{"formula": "Cu₂GaAlO₄", "sg": "P-3m1, trigonal", "xc": "GW (G₀W₀@PBE)", "calculated E_g [eV]": 2.33, "experimental value": "CuAl0.5Ga0.5O2 (alloy, R-3m): band gap = 2.84 eV (optical absorption)"}
{"formula": "Ti4Ru2CN", "sg": "P-3m1", "xc": "DFT-PBEsol", "average DOS within approximately ±0.2 eV of the Fermi level [states/eV per atom]": 0.525}
{"formula": "Al₂PSb", "sg": "R3m, rhombohedral", "case": "+2% (0001) biaxial strain, out-of-plane dimension fixed", "xc": "HSE06@PBE", "calculated direct band gap [eV]": 0.912}
{"formula": "YAlO3", "sg": "R32", "case": "-1% uniaxial strain along [0001]", "xc": "DFT-PBEsol", "mean lateral strain ε_lat [%]": 0.258}
{"formula": "GeSi2C2Sn", "sg": "P3m1", "xc": "DFT (LDA)", "remark": "doubtful: it includes the strain energy of another functional's geometry", "formation energy from the elements [eV per atom]": 0.09}
{"formula": "Ge3Si5", "sg": "Amm2", "case": "+4.5% biaxial strain in the (001) plane", "xc": "LAK", "calculated direct band gap [eV]": 0.610}
{"formula": "SnGeSi₂O₈", "sg": "P3m1, trigonal", "xc": "DFT-PBE", "electron effective mass [m_e]": 0.68}
{"formula": "VOCl", "case": "freestanding sheet, biaxial in-plane strain ε = +1.2%", "xc": "DFT-PBEsol", "mean nearest-neighbour (NN) spacing [Å]": 2.094, "distance between the outermost atomic planes [Å]": 4.899, "minimum first-shell distance around Cl [Å]": 2.347, "longest Cl–neighbour distance in the first coordination sphere [Å]": 2.347}
{"formula": "AlN", "case": "cell parameters taken from GaN", "xc": "DFT (LDA)", "minimum optical phonon frequency ω_min at the Γ point (imaginary modes negative) [1/cm]": 237.1, "ε_∞ (isotropic average)": 4.633, "direction-averaged n(0)": 2.153, "birefringence n_∥ − n_⊥ relative to the optic axis": 0.058, "experimental value": "unstrained AlN (P63mc): electronic permittivity = 4.6, refractive index = 2.15 (at 413.3 nm)"}
{"formula": "Co₂Ni₂Cu₄Al₇", "sg": "P3m1, trigonal", "xc": "DFT-PBE", "average DOS within approximately ±0.4 eV of the Fermi level [states/eV per atom]": 0.702, "DOS spin polarization near E_F [%]": -51.04, "max. atomic spin moment m_s [μB]": 1.500}
{"formula": "HfHg2", "sg": "Fd-3m", "xc": "DFT-PBEsol", "cell volume per atom [Å³ per atom]": 20.9}
{"formula": "Co₉Zn₂In", "sg": "I4mm, tetragonal", "xc": "DFT-PBE", "formation energy from the elements [eV per atom]": 0.13}
{"formula": "O1-NiO₂", "sg": "P-3m1, trigonal", "case": "(0001) in-plane biaxial strain of -1.5%", "xc": "DFT (LDA)", "calculated E_g [eV]": 0.58}
{"formula": "kyawthuite (BiSbO₄)", "xc": "DFT-PBEsol", "minimum first-shell distance around O [Å]": 1.968, "longest O–neighbour distance in the first coordination sphere [Å]": 2.313}
{"formula": "Ga₄Al₃As₇", "sg": "Cm, monoclinic", "case": "ordered Cm structure with 52% unlike-atom pairs", "xc": "DFT-PBEsol", "remark": "doubtful: it includes the strain energy of another functional's geometry", "formation energy from the elements [eV per atom]": -0.36}
{"formula": "MoAsI", "sg": "P-6m2, hexagonal", "xc": "rev-vdW-DF2", "cell volume per atom [Å³ per atom]": 21.6}
{"formula": "MnFePdNi", "sg": "Cmmm", "case": "at 1.5 GPa", "xc": "DFT (LDA)", "cell volume per atom [Å³ per atom]": 11.4}
{"formula": "InAlBi₂", "sg": "P-4m2, tetragonal", "case": "(001) in-plane biaxial strain of +0.8%", "xc": "PET-MAD-S 1.6 (machine-learned potential)", "cell volume per atom [Å³ per atom]": 35.4}
{"formula": "Mn₃Ga", "sg": "Pm-3n, cubic", "xc": "PET-OMat-S (machine-learned potential)", "cell volume per atom [Å³ per atom]": 11.6}
{"formula": "NbWAl6", "sg": "P4/mmm", "case": "at 16 GPa", "xc": "DFT-PBEsol", "average DOS within approximately ±0.2 eV of the Fermi level [states/eV per atom]": 0.407}
{"formula": "Fe₂Co₂Pd₃Ni", "sg": "P2/m, monoclinic", "case": "(001) in-plane biaxial strain of -0.8%", "xc": "PW91", "average DOS within approximately ±0.2 eV of the Fermi level [states/eV per atom]": 0.878, "DOS spin polarization near E_F [%]": -69.76, "max. atomic spin moment m_s [μB]": 3.048, "strain energy [meV atom⁻¹]": 1.722, "average in-plane stress (σ_xx + σ_yy)/2 (tensile > 0) [GPa]": -2.933}
{"formula": "CoAgGaSb", "sg": "Pmn2₁, orthorhombic", "xc": "DFT-PBE", "formation energy from the elements [eV per atom]": 0.07}
{"formula": "Fe2OSe", "sg": "Cmmm", "case": "+1% biaxial strain in the (001) plane", "xc": "DFT-PBEsol", "magnetic moment per atom [Bohr magnetons per atom]": 0.00}
{"formula": "PbZnTe2", "sg": "R-3m", "xc": "DFT-PBE", "elastic-constant Debye temperature T_D [K]": 163.3}
{"formula": "RuNiSi₂", "sg": "P2₁, monoclinic", "case": "-2% [001] uniaxial strain", "xc": "DFT-PBEsol", "remark": "without LO-TO splitting", "highest optical phonon frequency at Γ [1/cm]": 444}
{"formula": "InAs", "sg": "Immm, orthorhombic", "xc": "DFT-PBEsol", "cell volume per atom [Å³ per atom]": 23.1, "experimental value": "InAs (F-43m): volume = 27.79 Å³/atom (diffraction)"}
{"formula": "GaAlN₂", "sg": "P3m1, trigonal", "xc": "DFT-PBEsol", "electron effective mass [m_e]": 0.23}
{"formula": "Pb₃Cr₂O₇", "sg": "Cmc2₁, orthorhombic", "xc": "DFT-r2SCAN", "magnetic moment per atom [Bohr magnetons per atom]": 0.00}
{"formula": "TlNb₄O₅F", "sg": "P4/mmm, tetragonal", "xc": "SCAN", "calculated E_g [eV]": 0.00}
{"formula": "GaAs", "case": "(001) in-plane biaxial strain of -1.5%", "xc": "optB88-vdW", "remark": "without LO-TO splitting", "highest optical phonon frequency at Γ [1/cm]": 259, "experimental value": "unstrained GaAs (F-43m): highest zone-centre phonon = 268.2 cm⁻¹ (far-infrared ellipsometry)"}
{"formula": "BiSeBr", "sg": "Pnma, orthorhombic", "xc": "PBEsol+D3", "remark": "doubtful", "reciprocal of the direction-averaged inverse hole effective mass [m_e]": 0.951}
{"formula": "B₄N₃P", "sg": "P3m1, trigonal", "xc": "PET-OMAD-S (machine-learned potential)", "formation energy from the elements [eV per atom]": -0.76}